First-principles data

compound, symmetry, system, theory, result, lab value
Hf6MoWCo4, I4/mmm, -, PBEsol, lowest q = 0 optical phonon frequency ν_opt (minus sign if imaginary) 57.99 cm⁻¹, -
Sn2S3Se, Ima2, -2% biaxial strain in the (001) plane, PBEsol, lowest q = 0 optical phonon frequency ν_opt (minus sign if imaginary) 51.16 cm⁻¹; direction-averaged lattice contribution to the thermal conductivity at 300 K 5.096 W/m·K; isotropic average of the lattice thermal conductivity tensor at 300 K in the absence of isotopic disorder 5.170 W/m·K, -
rock-salt CaO, -, "+1.6% biaxial strain in the (111) plane, other dimensions held", LDA, lowest q = 0 optical phonon frequency ν_opt (minus sign if imaginary) 267.0 cm⁻¹; average high-frequency dielectric constant 3.857; orientationally averaged refractive index in the long-wavelength limit 1.964; optical birefringence (extraordinary minus ordinary) -0.007, "unstrained CaO (Fm-3m): electronic permittivity = 3.27; unstrained CaO (lime, cubic, Fm-3m): refractive index = 1.837 (at 589 nm)"
Ag2InGaSe4, I-4, -, HSE06, lowest q = 0 optical phonon frequency ν_opt (minus sign if imaginary) 30.89 cm⁻¹, -
CdCu, P4/mmm, -, HISS+SOC, lowest q = 0 optical phonon frequency ν_opt (minus sign if imaginary) 159.5 cm⁻¹, -
Ga3In2As4Sb, Cm, -, r2SCAN, lowest q = 0 optical phonon frequency ν_opt (minus sign if imaginary) 50.79 cm⁻¹, -
Be2SnGeAs4, I-4, +2% biaxial strain in the (001) plane, HSE06, lowest q = 0 optical phonon frequency ν_opt (minus sign if imaginary) 94.71 cm⁻¹, -
K3Ta2BiO9, P-3m1, -, r2SCAN+D3(BJ)-ATM, lowest q = 0 optical phonon frequency ν_opt (minus sign if imaginary) 137.1 cm⁻¹; average high-frequency dielectric constant 4.921; orientationally averaged refractive index in the long-wavelength limit 2.218; optical birefringence (extraordinary minus ordinary) -0.008, -